According to LDA, the (110) face of sphalerite (zinc sulfide) (11.4 Å film) has an EA of 4.05 eV. As measured, it has an electron affinity of 3.8 eV ((110) face, photoemission ionisation energy minus band gap). At the LDA level, orthorhombic tantalum pentoxide (010) in Cmmm, No. 65 (12.9 Å film) shows an EA of 5.06 eV. As measured, Ta2O5 (phase not stated) has an electron affinity of 3.3 eV. According to HSE06@PBE, orthorhombic ordered Ga0.5Al0.5N (100) in Pmn2_1, No. 31 (7.9 Å film) has an EA of 3.11 eV. At the SCAN level, a sheet of orthorhombic GaTeCl in Pnnm, No. 58 (1 layer) shows an EA of 4.18 eV. According to PBEsol+D3(BJ), rhombohedral MgCd3ZnTe5 (11-20) in R3m, No. 160 (4.5 Å film) has an EA of 2.97 eV. At the PBEsol level, zinc-blende gallium bismuthide (110) (9.0 Å film) shows an EA of 3.99 eV. At the PBEsol+D3 level, orthorhombic Ga4AlPAs4 (100) in Imm2, No. 44 (6.0 Å film) shows an EA of 4.83 eV. According to revTPSS, triclinic scandium tantalate (010) in P-1, No. 2 (10.2 Å film) has an EA of 0.99 eV. According to optB88-vdW, a sheet of monoclinic HfPtS2Se2 in Pm, No. 6 (1 layer) (remark: doubtful) has an EA of 5.34 eV. At the LDA level, a (110) film of indium arsenide (about 11 Å thick, with Sb for the outermost As) shows an EA of 4.28 eV. At the LDA level, O substituting for F (1-fold site) in a sheet of VF4 (12.5% O) (remark: doubtful) shows an EA of 7.54 eV. At the HSE06@PBE level, trigonal ordered Cd0.5Hg0.5S (11-20) in P3m1, No. 156 (8.4 Å film) shows an EA of 4.45 eV. At the LDA level, trigonal InGaAl2N4 (11-20) in P3m1, No. 156 (6.5 Å film) shows an EA of 4.51 eV. According to LDA, orthorhombic MgHf2O5 (001) in Cmcm, No. 63 (15.5 Å film) has an EA of 2.13 eV. At the PBE level, 2H-copper scandium oxide (11-20) in P6_3/mmc, No. 194 (6.4 Å film) shows an EA of 1.80 eV. According to PBEsol, the (001) surface of CuZn2As2O8 in P-1 (12.6 Å film) has an EA of 6.42 eV. At the optB86b-vdW level, a sheet of TaReS4 in Pm (1 layer) shows an EA of 4.52 eV. According to PBE, orthorhombic Ba2PdO3 (100) in Immm, No. 71 (3.9 Å film) has an EA of 1.27 eV. According to HSE06@PBE, trigonal Sn2GeSeTe2 (11-20) in P3m1, No. 156 (6.4 Å film) has an EA of 4.01 eV. According to PBE, wurtzite zinc oxide (10-10) (11.4 Å film) has an EA of 4.92 eV. In the lab, it shows an electron affinity of 4.6 eV ((10-10) face). At the LDA+SOC level, a sheet of trigonal platinum disulfide in P-3m1, No. 164 (3 layers) shows an EA of 5.07 eV. At the revPBE+D3(BJ) level, rhombohedral In2Al3P3As2 (11-20) in R3m, No. 160 (4.0 Å film) shows an EA of 3.43 eV. According to HSE06@PBE, a sheet of beta-gallium selenide in P6_3/mmc, No. 194 (2 layers) has an EA of 3.63 eV. As measured, GaSe (phase not stated) has an electron affinity of 3.35 eV. According to PBE+D3(BJ), trigonal MgZn2O3 (11-20) in P3m1, No. 156 (4.8 Å film) has an EA of 3.75 eV.